Calculated properties

Calculations on ordered Hf₀.₅Ti₀.₅SiC₂ (space group P3m1, #156) (m/n superlattice, m = 2, n = 2) with PBEsol (remark: doubtful) yield a hole mass (harmonic mean over directions) of 3.278 m_e.

Calculations on Hf₂Zr₂CN₃ (space group Cm, #8) (m/n superlattice, m = 4, n = 4) with PBEsol yield a density of states within about 0.4 eV of the Fermi level of 0.271 states/eV per atom.

With PET-OMat-S (machine-learned potential), we obtain for Sc₂InGaAl₂N₆ (space group P4mm, #99) (m/n superlattice, m = 1, n = 1) a volume of 10.6 Å³/atom.

Calculations on HfTiCN (space group P3m1, #156) (m/n superlattice, m = 1, n = 1) with PW91 yield a density of states within about 0.4 eV of the Fermi level of 0.362 states/eV per atom.

Calculations on a 2D sheet of SnSb₂Te₄ (180°-twisted bilayer, Te-on-Te stacking) with HSE06@PBE yield a calculated band gap of 0.78 eV.

Calculations on ordered Ta₀.₅Nb₀.₅P (space group Imm2, #44) with PBE yield a lattice constant a of 3.323 Å, a lattice constant b of 6.678 Å, a lattice constant c of 5.757 Å, a density of 8.730 g/cm³, a mean distance to the nearest neighbour of 2.542 Å and a mean distance from Nb to its 6 nearest neighbours of 2.544 Å.

With MACE-MPA-0 (machine-learned potential), we obtain for NiCuAl (space group I4mm, #107) a volume of 12.1 Å³/atom.

Calculations on a 2D sheet of NbS₂ (two monolayers in the same orientation, sulfur above sulfur) with PBE yield a work function of 6.22 eV.

Calculations on ordered Mg₀.₂₅Zn₀.₂₅Cd₀.₅Se (space group Pm, #6) (m/n superlattice, m = 1, n = 1) with PBE yield a volume of 27.5 Å³/atom.

Calculations on Ga3P2As (space group Cm) with PBEsol+D3(BJ) (remark: doubtful: it includes the strain energy of another functional's geometry) yield a formation energy of -0.32 eV/atom.

Calculations on a 2D sheet of Y₂Te₂Se with r2SCAN+D3(BJ)-ATM yield an electron affinity of 4.83 eV.

Calculations on a sheet of Bi2Te3 (two layers, turned 180°, Te over Bi) with PBE+D3(BJ) yield a lattice constant a of 4.345 Å, a mean distance to the nearest neighbour of 3.092 Å, a height between the outermost atoms of 17.92 Å and a spacing of the two layers' centres of 10.35 Å.

Calculations on L10 NiPd (m/n superlattice, m = 1, n = 1) with PBEsol yield a volume of 12.6 Å³/atom.

Calculations on a sheet of CoO2 (two layers, turned 180°, O over O) with r2SCAN+D3(BJ) yield a lattice constant a of 2.778 Å, a mean distance to the nearest neighbour of 1.856 Å, a height between the outermost atoms of 6.580 Å and a spacing of the two layers' centres of 4.710 Å.

Calculations on CoIr (space group P6̄m2, #187) (m/n superlattice, m = 1, n = 1) with WC (remark: not the ground state) yield a density of states within about 0.4 eV of the Fermi level of 1.322 states/eV per atom, a spin polarisation near the Fermi level of 6.39 % and a largest spin moment on one atom of 1.474 μB.

With PET-OMAD-S (machine-learned potential), we obtain for ordered NaBiS₁.₅Se₀.₅ (space group Imm2, #44) a formation energy of -0.73 eV/atom.

Calculations on AlInMnNi (space group P4/mmm, #123) (m/n superlattice, m = 2, n = 2) with PBE yield a density of states within about 0.4 eV of the Fermi level of 0.557 states/eV per atom, a spin polarisation near the Fermi level of -5.55 % and a largest spin moment on one atom of 2.717 μB.

Calculations on a 2D sheet of SnS₂ (bilayer, 0° twist, S atop Sn) with PBE+D3(BJ) yield a lattice constant a of 3.666 Å, a mean distance to the nearest neighbour of 2.583 Å, a height between the outermost atoms of 8.905 Å and a spacing of the two layers' centres of 5.942 Å.

Calculations on TaMoSe₂S₂ (space group P3m1, #156) (m/n superlattice, m = 4, n = 4) with optB88-vdW yield a calculated band gap of 0.00 eV.

With LDA, we obtain for ordered Cd₀.₂₅Zn₀.₇₅Se₀.₂₅S₀.₂₅Te₀.₅ (space group P3m1, #156) (m/n superlattice, m = 1, n = 1) a formation energy of -0.46 eV/atom.

Calculations on ordered In₀.₅Ga₀.₂₅Al₀.₂₅As₀.₅P₀.₅ (space group Cm, #8) (m/n superlattice, m = 2, n = 2) with PBEsol yield a volume of 24.0 Å³/atom.

Calculations on Ta₄NbVN₆ (space group P6̄, #174) (m/n superlattice, m = 2, n = 2) with SevenNet-0 (machine-learned potential) yield a volume of 11.4 Å³/atom.

With r2SCAN, we obtain for Al₂LaSbO₆ (space group P4/mmm, #123) (m/n superlattice, m = 2, n = 2) a formation energy of -2.80 eV/atom.

Calculations on PdAs₂ (space group C2/c, #15) with PBEsol yield an elastic Debye temperature of 300.1 K.

With PBE+D3(BJ), we obtain for ordered CdS₀.₅Te₀.₂₅Se₀.₂₅ (space group P4̄m2, #115) (m/n superlattice, m = 3, n = 3) (remark: doubtful: it includes the strain energy of another functional's geometry) a formation energy of -0.54 eV/atom.

With r2SCAN, we obtain for a 2D sheet of SnSe₂ (180°-twisted bilayer, Se-on-Se stacking) an electron affinity of 5.37 eV.

With PBE, we obtain for ordered Cd₀.₂₅Mg₀.₂₅Zn₀.₅Se (space group P4̄2m, #111) a formation energy of -0.81 eV/atom.

With PBEsol, we obtain for MnPtTeSe (space group Pmma) (1 + 1 superlattice) (remark: not the ground state) a magnetic moment of 0.82 μB/atom.

Calculations on ordered In₀.₇₅Al₀.₂₅P (space group Amm2, #38) with PBE yield an electron effective mass of 0.08 m_e.

Calculations on MnCoAs2P2 (space group P2) (2 + 2 superlattice) with SevenNet-0 (machine-learned potential) (remark: doubtful: it relaxed to a cell whose proportions differ from the given one's by over 8%) yield a formation energy of -0.45 eV/atom.

With PBEsol, we obtain for a 2D sheet of GeBi₂SeTe₃ (bilayer, 0° twist, Te atop Se) (remark: doubtful) a work function of 4.19 eV.

Calculations on rutile SnO₂ (space group P4₂/mnm, #136) with GW (G₀W₀@PBE) yield a calculated band gap of 2.51 eV. In the lab, it shows a band gap of 3.8 eV (rutile, powder, UV-vis-NIR diffuse reflectance).